DFT results

| crystal | symmetry | case | functional | remark | calculated energy band gap [eV] | measured |
|---|---|---|---|---|---|---|
| Pt2HfSe6 | C2/m | 2D sheet, 2-layer | HSE06@PBE | - | 1.05 | - |
| GaAs | - | (110) surface, 6.1-Å-thick slab | HSE06@PBE | - | 0.86 | bulk GaAs (F-43m): band gap = 1.4 eV (300 K) |
| YKS2 | R-3m | (11-20) surface, 4.0-Å-thick slab | PBE | - | 3.04 | YKS2 (R-3m): band gap = 4.01 eV (doped, band edge in photoluminescence excitation) |
| wurtzite-derived ZnSiN2 | - | (010) surface, 12.6-Å-thick slab | HSE06@PBE | - | 3.86 | - |
| AgNa3C2O6 | P-6m2 | - | RPBE | - | 1.84 | - |
| face-centered cubic Sn | - | (111) surface, 5.6-Å-thick slab | PBE | - | 0.00 | bulk Sn (Fd-3m): band gap = 0 eV (at an unstated temperature) |
| Bi2O2Se | I4/mmm | (100) surface, 3.9-Å-thick slab | PBEsol | - | 1.52 | - |
| GaInPSb | P3m1 | - | HSE06+D3(BJ) | - | 0.67 | - |
| Mo2W2S7Se | Pm | 2D sheet, 2-layer | PBE0@PBE | - | 2.38 | - |
| Sn2Nb | Fddd | (010) surface, 9.9-Å-thick slab | r2SCAN+rVV10 | - | 0.00 | bulk Sn2Nb (Fddd): band gap = 0 eV (a metal, no gap) |
| Ga3P2Sb | Imm2 | - | HSE06@PBE | - | 1.32 | Ga3P2Sb (alloy, F-43m): band gap = 1.65 eV (film) |
| NbZrSi2 | R-3m | (11-20) surface, 3.7-Å-thick slab | PBE | - | 0.00 | - |
| WMoSe4 | Pmmn | - | r2SCAN+rVV10 | - | 0.88 | Mo0.5W0.5Se2 (monolayer, P63/mmc): optical gap = 1.63 eV (monolayer, 12 K, photoluminescence) |
| Mn2FeNi | P4/mmm | (110) surface, 4.0 Å film | r2SCAN | - | 0.00 | - |
| orthorhombic ZnGeN2 | Pna2_1 | - | HSE06@PBE | - | 3.01 | band gap = 3.2 eV |
| AlIn2P2As | I-4m2 | - | HSE06 | - | 1.76 | - |
| SnCdS2 | P4/mmm | (110) surface, 8.4-Å-thick slab | PBEsol | - | 0.00 | - |
| Al3GaN4 | Pm | - | PBE | - | 3.36 | Al0.75Ga0.25N (alloy, wurtzite, P63mc): band gap = 5.25 eV (film, 300 K, deep-UV photoluminescence) |
| CdCl2 | R-3m | 2D sheet, 3-layer | HSE06@PBE | - | 5.00 | bulk CdCl2 (R-3m): band gap = 6.4 eV (single crystal, near-normal-incidence reflectance) |
| HfSnSi2O8 | Cmmm | - | optB86b-vdW | - | 2.59 | - |
| WSiO4 | I4_1md | (110) surface, 6.5-Å-thick slab | PBEsol | - | 0.30 | - |
| ZrSn2S6 | C2/m | sheet, 2 layers | HSE06@PBE | - | 1.85 | - |
| ThCd2 | P6/mmm | (11-20) surface, 12.6 Å film | r2SCAN | - | 0.00 | - |
| MoNbZr2C4 | C2/m | (010) surface, 8.0-Å-thick slab | r2SCAN | - | 0.00 | - |
| MgCd2ZnS4 | P3m1 | (11-20) surface, 8.0 Å film | HSE06@PBE | - | 3.28 | - |
| Al4Mg | C2/m | (001) surface, 6.2-Å-thick slab | PBEsol | - | 0.00 | - |
| Mo2S3Se | Cm | - | HSE06@PBE | - | 1.35 | Mo2S3Se (alloy, P63/mmc): optical gap = 1.79 eV (1 layer, photoluminescence) |
| Sn4SiGe3O16 | Pmm2 | - | HSE06@PBE | - | 2.77 | - |
| InGa3N4 | P-43m | - | PBE+D3(BJ) | - | 0.84 | In0.25Ga0.75N (alloy, wurtzite, P63mc): band gap = 2.71 eV (film, spectroscopic ellipsometry) |
| orthorhombic perovskite ZrBaS3 | - | (001) surface, 10.5-Å-thick slab | PBE | doubtful: a label or description may not fit the structure that was computed | 1.01 | bulk ZrBaS3 (distorted perovskite, Pnma): band gap = 1.83 eV (powder, diffuse reflectance and transmittance) |
| CaCsBr3 | P6_3/mmc | (10-10) surface, 20.0-Å-thick slab | r2SCAN | - | 4.88 | - |
| MnP-type NiGe | - | (001) surface, 8.8-Å-thick slab | PBEsol | - | 0.00 | - |